{"compound": "ordered CdSe0.5Te0.5", "space_group": "P3m1", "method": "HSE06@PBE", "calculated VBM–CBM gap [eV]": 0.86}
{"compound": "ordered MnSe0.5Te0.5", "space_group": "C222", "method": "RPBE", "magnetic moment per atom [μB per atom]": 0.00}
{"compound": "shandite-type Sn2Co3S2", "system": "spins ferromagnetic", "method": "GGA-PBEsol", "ΔH_f [eV atom⁻¹]": -0.46}
{"compound": "Al4NiPt", "space_group": "I422", "method": "RPBE", "DOS within ~0.2 eV of E_F [states/eV per atom]": 0.407}
{"compound": "C", "space_group": "R-3m", "system": "+1% biaxial strain in the (0001) plane", "method": "GFN1-xTB (tight binding)", "remark": "without LO-TO splitting", "highest optical phonon frequency at Γ [cm-1]": 1441, "measured": "unstrained C (diamond, Fd-3m): highest zone-centre phonon = 1332 cm⁻¹ (single crystal, T2g, Raman)"}
{"compound": "Cr3ZrN4", "space_group": "R-3m", "method": "GGA-PBE", "mean atomic volume [Å^3/atom]": 9.8}
{"compound": "TaBiBa2O6", "space_group": "Fm-3m", "method": "r2SCAN meta-GGA", "mean atomic volume [Å^3/atom]": 16.0}
{"compound": "ordered Ba0.5Ca0.5TiO3", "space_group": "P4/mmm", "system": "+4.5% biaxial strain in the (001) plane, other dimensions held", "method": "GGA-PBEsol", "energy difference ΔE with respect to the unstrained lattice [meV atom⁻¹]": 57.00, "average in-plane stress (σ_xx + σ_yy)/2 (tensile > 0) [GPa]": 15.39}
{"compound": "zinkosite (zinc sulfate)", "system": "-3% biaxial strain in the (100) plane", "method": "HSE06@PBE", "calculated VBM–CBM gap [eV]": 5.92}
{"compound": "FeTi4S8", "space_group": "C2/m", "system": "at 10 GPa", "method": "r2SCAN meta-GGA", "calculated VBM–CBM gap [eV]": 0.00}
{"compound": "NbBiPb2O6", "space_group": "Pmm2", "method": "GGA-PBE", "remark": "doubtful: it includes the strain energy of another functional's geometry", "ΔH_f [eV atom⁻¹]": -1.59}
{"compound": "GeSc2SeTe3", "space_group": "Imm2", "system": "+1.6% uniaxial strain along [010]", "method": "r2SCAN meta-GGA", "lattice constant a [Å]": 5.763, "b [Å]": 5.911, "length of lattice vector c [Å]": 11.70, "ρ [g/cm3]": 5.200, "mean distance to the closest neighbouring atom [Å]": 2.785}
{"compound": "α-quartz silica", "system": "+1.5% biaxial strain in the (0001) plane, other dimensions held", "method": "PBE+D4", "CBM effective mass [m₀]": 0.50, "measured": "SiO2 (amorphous): electron mass = 0.5 m_e (film, tunnelling effective mass, thermally grown thin oxide, Fowler-Nordheim tunnelling)"}
{"compound": "3C-aluminum nitride", "system": "+2% uniaxial strain along [001], other dimensions held", "method": "r2SCAN meta-GGA", "frequency of the lowest Γ-point optical mode (negative values denote imaginary frequencies) [cm-1]": 641.4, "average high-frequency dielectric constant": 4.291, "zero-frequency electronic refractive index (directional average)": 2.071, "optical birefringence (extraordinary minus ordinary)": -0.001, "measured": "unstrained AlN (P63mc): refractive index = 2.15 (at 413.3 nm); unstrained AlN (zinc blende, F-43m): electronic permittivity = 4.2"}
{"compound": "B2 AgSc", "space_group": "Pm-3m", "method": "r2SCAN meta-GGA", "ρ [g/cm3]": 6.345, "mean distance to the closest neighbouring atom [Å]": 2.962, "lattice constant a [Å]": 3.420, "average Sc-site bond length (8 nearest neighbors) [Å]": 2.962, "measured": "a = 3.412 Å (diffraction)"}
{"compound": "Ge2ScGaS5", "space_group": "P3m1", "system": "at 8 GPa", "method": "rev-vdW-DF2", "volume strain ε_V [%]": -10.71}
{"compound": "Hg3Cd3S5Se", "space_group": "Cm", "method": "PET-OMat-S (machine-learned potential)", "K_0 [GPa]": 50}
{"compound": "In5P4As", "space_group": "R3m", "method": "GGA-PBEsol", "ΔH_f [eV atom⁻¹]": -0.20}
{"compound": "ordered Cd0.5Zn0.5S0.5Se0.5", "space_group": "Pmm2", "system": "on the lattice of PbZnSSe", "method": "GGA-PBE", "mean distance to the closest neighbouring atom [Å]": 2.491, "average Cd-site bond length (6 nearest neighbors) [Å]": 3.063}
{"compound": "vanadium pentoxide", "system": "freestanding sheet, -1.2% uniaxial strain along a shortest lattice vector", "method": "GGA-PBE", "CBM effective mass [m₀]": 2.50}
{"compound": "PdPtFe2", "space_group": "P4/mmm", "system": "-1% biaxial strain in the (100) plane", "method": "optB86b-vdW", "magnetic moment per atom [μB per atom]": 1.60}
{"compound": "CuY2RbS4", "space_group": "Cmcm", "system": "on the lattice of KY2CuS4", "method": "r²SCANh", "calculated VBM–CBM gap [eV]": 1.74}
{"compound": "AlB4N3As2", "space_group": "Cm", "system": "at 2 GPa", "method": "rev-vdW-DF2", "calculated VBM–CBM gap [eV]": 0.16}
{"compound": "ZnTiCSe", "space_group": "R3m", "method": "GGA-PBE", "VRH shear modulus G [GPa]": 24.39, "E_VRH [GPa]": 63.62, "elastic tensor component C11 [GPa]": 109.6, "elastic tensor component C12 [GPa]": 36.85, "elastic tensor component C13 [GPa]": 26.06}
{"compound": "ruthenium", "space_group": "Fm-3m", "method": "RPBE", "K_0 [GPa]": 289, "measured": "Ru (P63/mmc): bulk modulus = 320 GPa"}
{"compound": "rock-salt calcium sulfide", "space_group": "Fm-3m", "system": "+2.4% biaxial strain in the (111) plane, other dimensions held", "method": "HSE06 hybrid DFT", "calculated VBM–CBM gap [eV]": 3.48, "measured": "unstrained CaS (Fm-3m): band gap = 4.4 eV (indirect)"}
{"compound": "Ti2SiGe", "space_group": "C2/m", "system": "+2% biaxial strain in the (001) plane, other dimensions held", "method": "GGA-PBEsol", "frequency of the lowest Γ-point optical mode (negative values denote imaginary frequencies) [cm-1]": 26.27}
{"compound": "GaTi2SeS2", "space_group": "C2", "system": "+1.2% uniaxial strain along [010]", "method": "GGA-PBEsol", "mean atomic volume [Å^3/atom]": 16.3}
{"compound": "ZrOs2", "space_group": "P63/mmc", "method": "WC", "DOS within ~0.4 eV of E_F [states/eV per atom]": 0.909}
{"compound": "Ni7Co2Fe3", "space_group": "P-4m2", "system": "-2.4% biaxial strain in the (001) plane", "method": "GGA-PBEsol", "lattice constant a [Å]": 3.417, "length of lattice vector c [Å]": 10.65, "ρ [g/cm3]": 9.300, "mean distance to the closest neighbouring atom [Å]": 2.416, "shortest bond length from Co to its first coordination sphere [Å]": 2.416, "longest Co–neighbour distance in the first coordination sphere [Å]": 2.462}
{"compound": "CaKCO3F", "space_group": "P-6m2", "method": "GGA-PBEsol", "remark": "doubtful", "reciprocal of the direction-averaged inverse hole effective mass [m₀]": 1.308}
{"compound": "YbSi", "space_group": "Cmcm", "system": "+3% biaxial strain in the (100) plane", "method": "r2SCAN meta-GGA", "DOS within ~0.2 eV of E_F [states/eV per atom]": 0.317, "energy difference ΔE with respect to the unstrained lattice [meV atom⁻¹]": 15.58, "average in-plane stress (σ_xx + σ_yy)/2 (tensile > 0) [GPa]": 3.471}